formula  space group  system  method  remark  result  observed
CuCrS$_{2}$ (copper chromium disulfide)  R3m, #160  (11-20) face, slab thickness = 5.2 Å  DFT (PBEsol)  -  mean distance to the closest neighbouring atom 2.232 Å; geometric slab thickness excluding atomic radii 3.679 Å; shortest interatomic distance 2.175 Å  -
SrIn$_{2}$P$_{2}$  P6$_{3}$/mmc, #194  -  PET-MAD-S 1.6+D3(BJ) (machine-learned potential)  -  cell volume per atom 26 A^3/atom  volume = 25.86 Å³/atom (90 K, diffraction)
ordered Mg$_{0.5}$Cd$_{0.5}$S  R-3m, #166  neutral V$_{Mg}$, supercell of 28 atoms  DFT-LDA  -  calculated largest energy gap near the Fermi level 1.488 eV; calculated energy gap between occupied and unoccupied states 0.000 eV  -
GeSi2C2Sn  I-4m2  (100) surface, 3.5 Å film  WC  -  electron affinity χ 3.7 eV  -
Na$_{2}$MnCl$_{4}$  Pbam, #55  -  hybrid DFT (HSE06)  -  calculated largest energy gap near the Fermi level 4.915 eV; calculated energy gap between occupied and unoccupied states 4.915 eV; maximum site-projected spin moment 4.449 μ_B  -
hexagonal germanium oxide  -  -  DFT (PBEsol)  -  static dielectric constant ε$_{0}$ 6  GeO2 (P42/mnm): static permittivity = 14.5 (single crystal, in the basal plane, infrared reflectance)
FeTeS  Pmn2$_{1}$, #31  (010) face, slab thickness = 9.6 Å  DFT (PBEsol)  doubtful  work function φ 4.8 eV  -
Bi3SbSe3Te3  -  As substituting for Se (next to 3 Bi) in a sheet, 1 in 6  DFT-LDA  doubtful: the moment doesn't fit the electron count, so bands are partly filled on this k-mesh  total magnetization of the cell 0.763 μ_B; maximum site-projected spin moment 0.167 μ_B  -